Calculated properties

antifluorite rubidium sulfide [Fm-3m] was studied in DFT (r2SCAN), where its volume equals 39.1 Å³/atom. Experiment gives it a volume of 37.31 Å³/atom (diffraction).

Cu [Fm-3m] (-0.8% biaxial strain in the (001) plane) was studied in EAM (force field), where its volume equals 12.0 Å³/atom. Experimentally, unstrained Cu (Fm-3m) has a volume of 11.81 Å³/atom (diffraction).

MgZn3O4 [Pm-3m] was studied in DFT (LDA), where its volume equals 9.2 Å³/atom.

Within PW91, Ga$_3$Pt$_2$ [P-3m1] is found to have a volume of 17.0 Å³/atom. In experiments on it, the volume is 15.95 Å³/atom (diffraction).

3C-silver ((001)-plane biaxial strain: +0.75%) was studied in SCC-DFTB (tight binding) (remark: doubtful: the k-mesh, or the interpolation on it, may be too coarse), where its volume equals 19.2 Å³/atom. When unstrained Ag (Fm-3m) is measured, the volume is 17.06 Å³/atom (diffraction).

Within PET-OMat-S (machine-learned potential), c-boron phosphide is found to have a volume of 11.7 Å³/atom. Measurements on BP (F-43m) find a volume of 11.77 Å³/atom (diffraction).

zinc-blende CdS [F-43m] was studied in DFT-PBE, where its volume equals 26.1 Å³/atom. Experiment gives it a volume of 24.81 Å³/atom (diffraction).

fluorite-type NbH2 [Fm-3m] was studied in DFT (LDA), where its volume equals 7.6 Å³/atom. As measured, it has a volume of 7.92 Å³/atom (diffraction).

corundum-type gallium oxide (under 12 GPa) was studied in GFN1-xTB (tight binding), where its volume equals 9.7 Å³/atom. As measured, Ga2O3 (C2/m) at ambient pressure has a volume of 10.44 Å³/atom (273 K, diffraction).

Within DFT (LDA), CuNa$_2$KO$_2$ [I4mm] (under 12 GPa) is found to have a volume of 13.0 Å³/atom.

rock-salt lead telluride [Fm-3m] was studied in rev-vdW-DF2, where its volume equals 35.7 Å³/atom. Measurements on it find a volume of 33.61 Å³/atom (298 K, diffraction).

Within rigid-ion Morse (force field), cassiterite (tin dioxide) (under 6 GPa) is found to have a volume of 11.7 Å³/atom. Experiment gives SnO2 (P42/mnm) at ambient pressure a volume of 11.97 Å³/atom (diffraction).

Within DFT-PBE, AlB2-type niobium diboride ((11-20)-plane biaxial strain: -1%) is found to have a volume of 9.2 Å³/atom.

Within DFT-PBEsol, zinc-blende cadmium telluride [F-43m] is found to have a volume of 34.4 Å³/atom. In the lab, it shows a volume of 34.01 Å³/atom (diffraction).

B2 MgY [Pm-3m] was studied in DFT-PBE, where its volume equals 28.1 Å³/atom. Experimentally, it has a volume of 27.20 Å³/atom (diffraction).

rock-salt barium sulfide [Fm-3m] was studied in revPBE, where its volume equals 34.3 Å³/atom. In the lab, it shows a volume of 32.58 Å³/atom (diffraction).

rutile-type osmium dioxide ((110)-plane biaxial strain: -3%) was studied in PET-OMat-S (machine-learned potential), where its volume equals 10.5 Å³/atom. Measurements on unstrained OsO2 (P42/mnm) find a volume of 10.75 Å³/atom (diffraction).

Within DFT (r2SCAN), 3R-CuLaO$_2$ (under 16 GPa) is found to have a volume of 16.1 Å³/atom. In the lab, CuLaO2 (R-3m) at ambient pressure shows a volume of 18.10 Å³/atom (diffraction).

InYN$_2$ [P3m1] was studied in DFT-PBEsol, where its volume equals 16.5 Å³/atom.

Within DFT (LDA), ordered Si$_{0.5}$Ge$_{0.5}$ [P-6m2] ((0001)-plane biaxial strain: +3.6%) is found to have a volume of 21.9 Å³/atom.

Within PET-OMat-S+D3(BJ) (machine-learned potential), zinc-blende ZnO ((001)-plane biaxial strain: +2.4%) is found to have a volume of 12.2 Å³/atom. As measured, unstrained ZnO (P63mc) has a volume of 11.90 Å³/atom (293 K, diffraction).

L12 YAl3 [Pm-3m] was studied in DFT-PBEsol, where its volume equals 18.8 Å³/atom.

Within DFT (r2SCAN), TaWCSi [Pmm2] is found to have a volume of 13.6 Å³/atom.

wurtzite magnesium oxide [P6$_3$mc] was studied in DFT (LDA), where its volume equals 11.4 Å³/atom. Experiment gives MgO (Fm-3m) a volume of 9.33 Å³/atom (diffraction).